First-principles data

| crystal | symmetry | theory | volume of the MLFF-optimized structure without DFT optimization [A^3/atom] | E_f (MLIP energy and geometry, not DFT-relaxed) [eV atom⁻¹] | MLIP energy above competing phases (MLIP-relaxed structure, no DFT relaxation) [meV atom⁻¹] | lab value |
|---|---|---|---|---|---|---|
| In₁₆N₁₈W | #143 | a learned potential, on a structure that the potential relaxed and DFT didn't | 15.63 | 0.003 | 63 | - |
| BaBiSc₃ | #139 | a learned potential, on a structure that the potential relaxed and DFT didn't | 30.30 | -0.447 | 46 | - |
| NaNO3 | P4332 | a learned potential, on a structure that the potential relaxed and DFT didn't | 24.14 | -0.938 | 62 | NaNO3 (R-3c): volume 12.48 Å³/atom (293 K, diffraction), formation enthalpy -470 kJ/mol, or -0.97 eV per atom (at 298 K, from a table of selected values) |
| Ni₈Pt₈Sc₆Si₇ | #225 | a learned potential, on a structure that the potential relaxed and DFT didn't | 14.22 | -0.898 | 56 | - |